First-principles data

| crystal | symmetry | case | functional | remark | result | measured |
|---|---|---|---|---|---|---|
| Ba<sub>3</sub>P<sub>3</sub>O<sub>10</sub>Cl | Pca2<sub>1</sub> | r2SCAN-optimized structure | B3LYP | - | calculated least direct gap 7.35 eV | - |
| hexagonal AlYO<sub>3</sub> | P6<sub>3</sub>/mmc | - | BEEF-vdW | - | lattice constant a 3.483 Å; lattice constant c 11.515 Å | a = 3.68, c = 10.52 Å ((1,0)-type) |
| orthorhombic PdSe<sub>2</sub> | - | r2SCAN-optimized structure | CAM-B3LYP | - | calculated least direct gap 4.20 eV | - |
| Al<sub>20</sub>Ti<sub>2</sub>La | Fd-3m | - | r²SCAN | - | energy of formation -0.25 eV/atom | - |
| cubic ZrC | - | - | rev-vdW-DF2 | - | lattice constant a 4.695 Å | a = 4.683 Å (NaCl type, 296 K) |
| Li<sub>2</sub>O | Fm-3m | - | PBE0 | - | bulk modulus 88 GPa | bulk modulus 75 GPa (antifluorite (alpha), powder XRD under pressure) |
| alpha-MgH<sub>2</sub> | - | - | revPBE | - | calculated least direct gap 4.61 eV | - |
| CaGa2O4 | Pna21 | on the r2SCAN+D4 structure | r²SCAN | - | electronic permittivity 3.30 | - |
| beta-FeSe | P4/nmm | - | r²SCAN0 | - | energy of formation -0.68 eV/atom | formation enthalpy -75.3 kJ/mol (298 K) |
| SrGe<sub>2</sub> | P-3m1 | - | r²SCAN | - | cohesive energy 3.76 eV per atom | - |
| rock-salt TmTe | - | 4f electrons treated as valence | GGA-PBE | - | energy of formation -1.54 eV/atom | - |
| hexagonal perovskite MgBa<sub>3</sub>Sb<sub>2</sub>O<sub>9</sub> | - | - | revPBE | - | energy of formation -2.10 eV/atom | - |
| LaB<sub>6</sub> | Pm-3m | - | vdW-DF-cx | - | elastic constant C33 476 GPa; elastic constant C44 88.5 GPa; elastic constant C66 88.5 GPa | C44 90.1 GPa (single crystal, 300 K, sound velocity) |
| EuOs4Sb12 | Im-3 | - | BLYP | - | energy of formation -0.05 eV/atom | - |
| LiMnPO4 | Pnma | - | r²SCANh | in its own antiferromagnetic order | net moment 0.00 μB/atom | - |
| MoZnO<sub>4</sub> | P-1 | - | GGA-PBE | - | static permittivity 9.2 | static permittivity 8.67 (ceramic, microwave frequency) |
| AlB2-type ZrB<sub>2</sub> | P6/mmm | - | r²SCAN+rVV10 | - | volume 10.2 Å³/atom | volume 10.18 Å³/atom (diffraction) |
| chalcopyrite CuGaS2 | I-42d | - | B3LYP | - | calculated band gap 2.18 eV | band gap 2.33 eV |
| double perovskite Ba2MgWO6 | Fm-3m | - | GGA-PBEsol | - | energy of formation -2.84 eV/atom | - |
| ZnDyCsTe<sub>3</sub> | Cmcm | - | optB88-vdW | - | volume 35.9 Å³/atom | volume 35.46 Å³/atom (153 K, diffraction) |
| Cs<sub>2</sub>In<sub>2</sub>Te<sub>6</sub>O<sub>16</sub> | P-1 | - | optB88-vdW | - | volume 18.1 Å³/atom | volume 17.95 Å³/atom (298 K, diffraction) |
| Al<sub>2</sub>MnO<sub>4</sub> spinel | - | - | PBE+U | - | spin moment of Mn 4.03 μB | ordered moment 3.3 μB (spinel, for Mn, neutron diffraction) |
| orthorhombic CoP | - | - | revPBE+D3 | - | lattice constant a 4.977 Å; lattice constant b 3.203 Å; lattice constant c 5.439 Å | a = 5.08, b = 3.28, c = 5.59 Å (powder X-ray diffraction, on the paper's own axes) |
| Cs2ZnSn3Se8 | P212121 | - | MS2 | - | lattice constant a 7.905 Å; lattice constant b 13.094 Å; lattice constant c 18.656 Å | a = 7.815, b = 12.653, c = 18.375 Å (293 K, diffraction, on the paper's own axes) |